Simulation summary

When B4Co2FeNi in Amm2 is calculated with GGA-PBEsol, the density of states within about 0.4 eV of the Fermi level is 0.471 states/eV per atom, the spin polarisation near the Fermi level is -0.67 % and the largest spin moment on one atom is 0.452 μB.
When Ni is calculated with SCAN, the density of states within about 0.4 eV of the Fermi level is 1.165 states/eV per atom, the spin polarisation near the Fermi level is -76.87 % and the largest spin moment on one atom is 0.804 μB. Experimentally, it has an ordered moment of 0.6 μB (for Ni, reduced to saturation at 0 K).
When CaCu5-type LaNi5 is calculated with r²SCAN, the density of states within about 0.4 eV of the Fermi level is 0.823 states/eV per atom, the spin polarisation near the Fermi level is -51.04 % and the largest spin moment on one atom is 0.436 μB.
We ran GGA-PBEsol on Hf2MoN6Zr3 in Pm and found that its density of states within about 0.4 eV of the Fermi level is 0.375 states/eV per atom.
When a neutral W vacancy (V_W) in NbSe4W in P-6m2 (24-atom cell) is calculated with r²SCAN (remark: doubtful), the density of states within about 0.4 eV of the Fermi level is 0.714 states/eV per atom.
We ran GGA-PBEsol on Sc substituting for Ti (11-fold site) in Ti in P6/mmm (11.1% Sc) and found that its density of states within about 0.4 eV of the Fermi level is 1.165 states/eV per atom.
When ordered TiGe0.5Si1.5 in C222 is calculated with WC, the density of states within about 0.4 eV of the Fermi level is 0.369 states/eV per atom.
We ran LDA on P on the S site (P_S) in PtSTe in P3m1 (1 in 9) and found that its density of states within about 0.4 eV of the Fermi level is 0.271 states/eV per atom.
We ran GGA-PBEsol on Cu substituting for Co in RuCoPtNi in P4mm (12.5% Cu) and found that its density of states within about 0.4 eV of the Fermi level is 1.307 states/eV per atom, its spin polarisation near the Fermi level is -10.07 % and its largest spin moment on one atom is 1.052 μB.
We ran r²SCAN on Te substituting for As in V3As2Se3 in P-62m (1 in 6) (remark: not the ground state) and found that its density of states within about 0.4 eV of the Fermi level is 0.480 states/eV per atom, its spin polarisation near the Fermi level is 62.22 %, its net spin moment of the cell is 12.62 μB and its largest spin moment on one atom is 1.460 μB.
We ran GGA-PBEsol on Pb on the In site (Pb_In) in ordered In0.5Ga0.5Te in P4/mmm (25% Pb) and found that its density of states within about 0.4 eV of the Fermi level is 0.411 states/eV per atom.
We ran LDA on a neutral Al vacancy (V_Al) in Al2LiPt in Fm-3m (32-atom cell) and found that its density of states within about 0.4 eV of the Fermi level is 0.281 states/eV per atom.
We ran r²SCAN on Zr on the Nb site (Zr_Nb) (6-fold site) in C3InNb4 in P63/mmc (4.17% Zr) and found that its density of states within about 0.4 eV of the Fermi level is 0.260 states/eV per atom.
We ran GGA-PBE on Sn on the Ga site (Sn_Ga) (site 3 of 4) in Ga4PbSi in R3m (25% Sn) and found that its density of states within about 0.4 eV of the Fermi level is 0.462 states/eV per atom.
When Cd on the Al site (Cd_Al) in AlCNb2 MAX phase (under -0.75% of biaxial strain in the (0001) plane (on the ordered crystal's own axes), 1 in 8) is calculated with GGA-PBE, the density of states within about 0.4 eV of the Fermi level is 0.387 states/eV per atom.
When AuCoIn2 in Cmmm is calculated with GGA-PBE, the density of states within about 0.4 eV of the Fermi level is 0.672 states/eV per atom and the spin polarisation near the Fermi level is -41.26 %.